First-principles data

At the DFT (LDA) level, Co$_{2}$NiSn$_{2}$S$_{2}$ (space group C2/m) ((001) plane strained biaxially by -2.25%) shows a computed E$_{g}$ of 0.00 eV.
At the HSE06@PBE level, ordered Cd$_{0.25}$Mg$_{0.5}$Zn$_{0.25}$Te (space group P$\bar{4}$2m) (+2% uniaxial deformation along [100]) shows a computed minimum direct band gap of 2.292 eV.
At the LDA (VWN) level, HgZn5S6 (space group P3m1) shows an effective mass of electrons of 0.14 mₑ.
At the DFT (PBE) level, orthorhombic tridymite (SiO2) (space group C2221) (-3% uniaxial strain along [010]) shows a cell parameter a of 5.073 Å, a lattice parameter b of 8.655 Å, a c of 8.547 Å, a crystal density of 2.127 g cm⁻³, a mean NN distance of 1.620 Å and a shortest Si–X distance (X in the first shell) of 1.615 Å. When SiO2 (C2221) is measured, a = 5.034, b = 8.755, c = 8.212 Å (diffraction, on the paper's own axes). When unstrained SiO2 (α-tridymite, C2221) is measured, the density is 2.26 g/cm³.
According to DFT (PBEsol), YSc$_{3}$AlInAs$_{6}$ (space group Pmm2) has an E$_{form}$ of -0.88 eV/atom.
At the DFT (PBEsol) level, cubic Laves phase lanthanum dialuminide (space group Fd$\bar{3}$m) (pressure: 4.5 GPa) shows a cell parameter a of 7.911 Å, a crystal density of 5.174 g cm⁻³, a mean NN distance of 2.958 Å, a shortest La–X distance (X in the first shell) of 3.280 Å, a longest La–neighbour distance in the first coordination sphere of 3.426 Å and a volume change of -5.499 %. When LaAl2 (Cu2Mg type, Fd-3m) at ambient pressure is measured, a = 8.153 Å. When LaAl2 (Fd-3m) at ambient pressure is measured, the density is 4.74 g/cm³ (X-ray density).
According to DFT (PBEsol), Co$_{4}$NiSi$_{10}$ (space group I4/mmm) ((110) plane strained biaxially by -2%) has an out-of-plane strain normal to (110) of 2.619 %.
At the PET-OMAD-S (machine-learned potential) level, hexagonal tungsten trioxide (space group P6/mmm) shows a Voigt–Reuss–Hill shear modulus of 111.2 GPa, a Hill Young's modulus E$_{H}$ of 275.7 GPa, an elastic modulus C$_{11}$ of 370.6 GPa, an elastic modulus C$_{12}$ of 86.04 GPa, an elastic modulus C$_{13}$ of 30.88 GPa and an elastic modulus C$_{33}$ of 567.8 GPa.
According to DFT (PBEsol), ordered Hf$_{0.5}$Ti$_{0.5}$TaNbC$_{3}$ (space group P3m1) (+1.2% uniaxial deformation along [0001]) has an average volume per atom of 11.1 Å3/atom.
According to DFT (LDA), TiMoSTe$_{3}$ (space group P3m1) (-0.75% uniaxial deformation along [0001]) has a ΔE vs. the undeformed cell of 0.191 meV per atom and a uniaxial stress σ (positive in tension) of -0.367 GPa.
At the MACE-MPA-0 (machine-learned potential) level, ordered AlP$_{0.875}$As$_{0.125}$ (space group R3) shows a Voigt–Reuss–Hill shear modulus of 39.81 GPa, a Hill Young's modulus E$_{H}$ of 102.6 GPa, an elastic modulus C$_{11}$ of 137.2 GPa, an elastic modulus C$_{12}$ of 55.83 GPa, an elastic modulus C$_{13}$ of 53.33 GPa and an elastic modulus C$_{33}$ of 129.1 GPa.
At the DFT (PBEsol) level, 6H-Ba$_{4}$Ta$_{2}$O$_{9}$ (space group P6$_{3}$/m) ((0001) plane strained biaxially by +2.4%) shows an out-of-plane strain normal to (0001) of -2.753 %.
According to HSEsol, lead selenide (space group Cmcm) has a computed E$_{g}$ of 1.33 eV. Experimentally, PbSe (halite, Fm-3m) has a band gap of 0.26 eV (298 K).
At the MS2 level, Sc$_{2}$In$_{2}$BN$_{5}$ (space group Cm) (remark: doubtful) shows a directional harmonic mean hole mass ⟨1/m$_{h}$*⟩⁻¹ of 0.758 mₑ.
At the DFT (r2SCAN) level, titanium orthosilicate (space group Cmmm) shows a computed E$_{g}$ of 1.56 eV.
At the WC level, HfMoN2 (space group P-6) (+3% uniaxial strain along [0001], other dimensions held) shows a mean density of states in a window of roughly ±0.4 eV centred on E$_{F}$ of 0.211 states/eV per atom, a ΔE vs. the undeformed cell of 18.20 meV per atom and a uniaxial stress σ (positive in tension) of 16.14 GPa.